Li-Cd compound LiCd7 [P-6m2] | MACE-MPA-0 (machine-learned potential) | shear modulus (Hill average): 5.52 GPa | Young's modulus (Hill average): 15.69 GPa | elastic constant C11: 39.10 GPa | elastic constant C12: 31.38 GPa | elastic constant C13: 29.77 GPa | elastic constant C33: 41.86 GPa
B4 N3 P1 [P-6m2] | GFN1-xTB (tight binding) (remark: doubtful: it relaxed to a cell whose proportions differ from the given one's by over 8%) | shear modulus (Hill average): 45.90 GPa | Young's modulus (Hill average): 121.8 GPa | elastic constant C11: 599.1 GPa | elastic constant C12: 335.9 GPa | elastic constant C13: 8.43 GPa | elastic constant C33: 20.30 GPa
RuCoSi4 [R-3m] | PET-OMat-S (machine-learned potential) | shear modulus (Hill average): 44.74 GPa | Young's modulus (Hill average): 122.7 GPa | elastic constant C11: 202.7 GPa | elastic constant C12: 118.4 GPa | elastic constant C13: 143.6 GPa | elastic constant C33: 221.8 GPa
Ga7AlN2P6 [R3m] | MACE-MPA-0 (machine-learned potential) | shear modulus (Hill average): 43.40 GPa | Young's modulus (Hill average): 111.9 GPa | elastic constant C11: 149.3 GPa | elastic constant C12: 58.96 GPa | elastic constant C13: 51.96 GPa | elastic constant C33: 173.8 GPa
ordered RuNi3Ge0.5Si1.5 [Pm] | SevenNet-l3i5 (machine-learned potential) | shear modulus (Hill average): 46.54 GPa | Young's modulus (Hill average): 128.8 GPa | Poisson's ratio (Hill average): 0.384 | longitudinal speed of sound in a polycrystal: 5.486 km/s | transverse speed of sound in a polycrystal: 2.381 km/s | elastic Debye temperature: 349.9 K
ZrSe2 (zirconium selenide) [P-3m1] | DFT (LDA) (remark: doubtful) | shear modulus (Hill average): 29.94 GPa | Young's modulus (Hill average): 71.26 GPa | elastic constant C11: 120.8 GPa | elastic constant C12: 25.63 GPa | elastic constant C13: 8.38 GPa | elastic constant C33: 52.40 GPa
Hf1 O8 Si1 Zr2 [C222] | MACE-MPA-0+D3(BJ) (machine-learned potential) | shear modulus (Hill average): 48.44 GPa | Young's modulus (Hill average): 133.6 GPa | Poisson's ratio (Hill average): 0.379 | longitudinal speed of sound in a polycrystal: 6.684 km/s | transverse speed of sound in a polycrystal: 2.954 km/s | elastic Debye temperature: 423.4 K
C6 Si5 Sn1 [P3m1] | PET-OMAD-S+D3(BJ) (machine-learned potential) | shear modulus (Hill average): 147.6 GPa | Young's modulus (Hill average): 356.2 GPa | elastic constant C11: 417.8 GPa | elastic constant C12: 113.1 GPa | elastic constant C13: 66.54 GPa | elastic constant C33: 494.2 GPa
face-centered cubic Pd | EAM (force field) | shear modulus (Hill average): 49.40 GPa | Young's modulus (Hill average): 136.7 GPa | elastic constant C11: 232.8 GPa | elastic constant C12: 175.8 GPa | elastic constant C44: 71.34 GPa | Poisson's ratio (Hill average): 0.383; vs measured: shear modulus 43.6 GPa (fcc, 298 K, annealed), Young's modulus 112 GPa (fcc, 298 K), C11 234.1 GPa, C12 173 GPa (single crystal, 298 K), C44 72 GPa (single crystal), Poisson's ratio 0.39 (polycrystal, 295 K)
TaAs (tantalum arsenide) [I4_1md] | MACE-MPA-0 (machine-learned potential) | shear modulus (Hill average): 130.3 GPa | Young's modulus (Hill average): 321.1 GPa | elastic constant C11: 377.6 GPa | elastic constant C12: 153.7 GPa | elastic constant C13: 121.7 GPa | elastic constant C33: 276.5 GPa
stishovite (SiO2) [P4_2/mnm] | DFT-PBEsol | shear modulus (Hill average): 209.4 GPa | Young's modulus (Hill average): 506.7 GPa | elastic constant C11: 418.2 GPa | elastic constant C12: 195.8 GPa | elastic constant C13: 185.7 GPa; vs measured: shear modulus 220 GPa (stishovite), Young's modulus 531 GPa (ultrasonic sound velocities), C11 453 GPa (stishovite (rutile structure), 298 K), C12 211 GPa (stishovite (rutile structure), 298 K), C13 203 GPa (stishovite (rutile structure), 298 K)
PbO (lead oxide) [P4/nmm] | rVV10 | shear modulus (Hill average): 12.51 GPa | Young's modulus (Hill average): 33.23 GPa | elastic constant C11: 66.56 GPa | elastic constant C12: 64.89 GPa | elastic constant C13: 19.41 GPa | elastic constant C33: 24.48 GPa
ReO3-type WO3 | MACE-MPA-0 (machine-learned potential) | shear modulus (Hill average): 112.7 GPa | Young's modulus (Hill average): 286.3 GPa | energy relative to the P6/mmm structure: -2.67 meV/atom | Poisson's ratio (Hill average): 0.271 | longitudinal speed of sound in a polycrystal: 7.320 km/s | transverse speed of sound in a polycrystal: 4.104 km/s
C3 N3 Nb1 Ti5 [P3m1] | MACE-MPA-0 (machine-learned potential) | shear modulus (Hill average): 184.8 GPa | Young's modulus (Hill average): 454.8 GPa | elastic constant C11: 540.4 GPa | elastic constant C12: 173.8 GPa | elastic constant C13: 159.0 GPa | elastic constant C33: 471.7 GPa
As2 H4 O8 Sr1 [P-1] | SevenNet-0 (machine-learned potential) | shear modulus (Hill average): 18.83 GPa | Young's modulus (Hill average): 48.05 GPa | Poisson's ratio (Hill average): 0.276 | longitudinal speed of sound in a polycrystal: 4.290 km/s | transverse speed of sound in a polycrystal: 2.386 km/s | elastic Debye temperature: 342.1 K
C15 ScIr2 [Fd-3m] | PET-OMat-S (machine-learned potential) | shear modulus (Hill average): 96.41 GPa | Young's modulus (Hill average): 250.8 GPa | elastic constant C11: 304.7 GPa | elastic constant C12: 162.1 GPa | elastic constant C44: 118.0 GPa | Poisson's ratio (Hill average): 0.301
tetragonal ZrO2 | DFT-PBEsol | shear modulus (Hill average): 76.91 GPa | Young's modulus (Hill average): 203.4 GPa | elastic constant C11: 372.6 GPa | elastic constant C12: 223.3 GPa | elastic constant C13: 65.42 GPa; vs measured: Young's modulus 200 GPa (tetragonal (Y-TZP), ceramic, yttria-stabilised); ZrO2 (monoclinic, P21/c): shear modulus 96 GPa (polycrystal, 298 K)
L12 TiPd3, lattice parameters set to TiZn3 values | DFT-PBE | shear modulus (Hill average): 89.18 GPa | Young's modulus (Hill average): 229.6 GPa | elastic constant C11: 266.3 GPa | elastic constant C12: 136.8 GPa | elastic constant C44: 110.5 GPa | Drude plasma energy (mean over directions): 2.566 eV
CuCo2MnGe2 (copper cobalt manganese germanide) [P-3m1] | PET-OMat-S (machine-learned potential) | shear modulus (Hill average): 40.53 GPa | Young's modulus (Hill average): 111.4 GPa | elastic constant C11: 262.2 GPa | elastic constant C12: 137.5 GPa | elastic constant C13: 85.81 GPa | elastic constant C33: 212.1 GPa
Pd2FeNiO4 (palladium iron nickel oxide) [C2/m] | PET-OMat-S (machine-learned potential) | shear modulus (Hill average): 60.65 GPa | Young's modulus (Hill average): 160.2 GPa
Co-Pt-Ni compound CoPtNi2 [C2/m] | EAM (force field) | shear modulus (Hill average): 64.38 GPa | Young's modulus (Hill average): 174.4 GPa | Poisson's ratio (Hill average): 0.355 | longitudinal speed of sound in a polycrystal: 4.640 km/s | transverse speed of sound in a polycrystal: 2.203 km/s | elastic Debye temperature: 325.7 K
Ca2AlTaO6 (calcium aluminum tantalum oxide) [P4/mmm] | MACE-MPA-0 (machine-learned potential) | shear modulus (Hill average): 97.06 GPa | Young's modulus (Hill average): 246.9 GPa | elastic constant C11: 369.1 GPa | elastic constant C12: 98.41 GPa | elastic constant C13: 102.8 GPa | elastic constant C33: 286.0 GPa
Mn-Fe-Ni compound MnFeNi2 [Cmmm] | MEAM (force field) | shear modulus (Hill average): 63.98 GPa | Young's modulus (Hill average): 170.4 GPa | Poisson's ratio (Hill average): 0.332 | longitudinal speed of sound in a polycrystal: 5.579 km/s | transverse speed of sound in a polycrystal: 2.798 km/s | elastic Debye temperature: 412.9 K
rock-salt CdS [Fm-3m] | MACE-MPA-0 (machine-learned potential) | shear modulus (Hill average): 30.65 GPa | Young's modulus (Hill average): 80.40 GPa | elastic constant C11: 113.3 GPa | elastic constant C12: 50.06 GPa | elastic constant C44: 30.01 GPa | Poisson's ratio (Hill average): 0.312; vs measured: CdS (P63mc): Young's modulus 45 GPa; CdS (hexagonal, P63mc): shear modulus 15 GPa (293 K, polycrystal average from single-crystal data), Poisson's ratio 0.38 (polycrystal, 293 K)
CdO [Fm-3m] | DFT-PBEsol | shear modulus (Hill average): 48.18 GPa | Young's modulus (Hill average): 130.2 GPa | elastic constant C44: 46.26 GPa
Al3 As5 Ga3 P1 [P3m1] | PET-OMat-S (machine-learned potential) | shear modulus (Hill average): 40.22 GPa | Young's modulus (Hill average): 99.93 GPa | elastic constant C11: 122.6 GPa | elastic constant C12: 42.39 GPa | elastic constant C13: 27.54 GPa | elastic constant C33: 141.6 GPa
In3Ga2AlN6 (indium gallium aluminum nitride) [P3m1] | DFT-PBEsol | shear modulus (Hill average): 70.71 GPa | Young's modulus (Hill average): 184.5 GPa | elastic constant C11: 253.8 GPa | elastic constant C12: 107.6 GPa | elastic constant C13: 96.17 GPa
Cd3ZnSe4 [P-43m] | Stillinger-Weber (force field) | shear modulus (Hill average): 31.63 GPa | Young's modulus (Hill average): 80.19 GPa | elastic constant C11: 91.60 GPa | elastic constant C12: 40.42 GPa | elastic constant C44: 36.45 GPa | Poisson's ratio (Hill average): 0.268
Pb2NiMoO6 (lead nickel molybdenum oxide) [Fm-3m] | PET-OMat-S (machine-learned potential) | shear modulus (Hill average): 56.97 GPa | Young's modulus (Hill average): 150.4 GPa | elastic constant C11: 203.2 GPa | elastic constant C12: 107.4 GPa | elastic constant C44: 63.99 GPa | Poisson's ratio (Hill average): 0.320
La3InO (lanthanum indium oxide) [Pm-3m], lattice parameters set to Pr3InO values | MACE-MPA-0 (machine-learned potential) | shear modulus (Hill average): 39.26 GPa | Young's modulus (Hill average): 100.5 GPa | elastic constant C11: 131.5 GPa | elastic constant C12: 48.39 GPa | elastic constant C44: 37.80 GPa | Poisson's ratio (Hill average): 0.280
cubic PbTiO3 [Pm-3m] | PW91 | shear modulus (Hill average): 94.62 GPa | Young's modulus (Hill average): 241.4 GPa | elastic constant C11: 297.5 GPa | elastic constant C12: 120.3 GPa | elastic constant C44: 98.88 GPa; vs measured: C11 234 GPa (cubic paraelectric, 783 K), C44 62 GPa (cubic paraelectric, 783 K); PbTiO3 (P4mm): Young's modulus 81 GPa (298 K)
trigonal Mg3Sb2, lattice parameters set to Mg3Bi2 values | DFT-PBEsol | shear modulus (Hill average): 12.03 GPa | Young's modulus (Hill average): 32.22 GPa | elastic constant C11: 61.38 GPa | elastic constant C12: 28.23 GPa | elastic constant C13: 14.30 GPa | elastic constant C33: 64.39 GPa; vs measured: unstrained Mg3Sb2 (P-3m1): shear modulus 15.7 GPa (resonant ultrasound spectroscopy), Young's modulus 41 GPa (approximate value)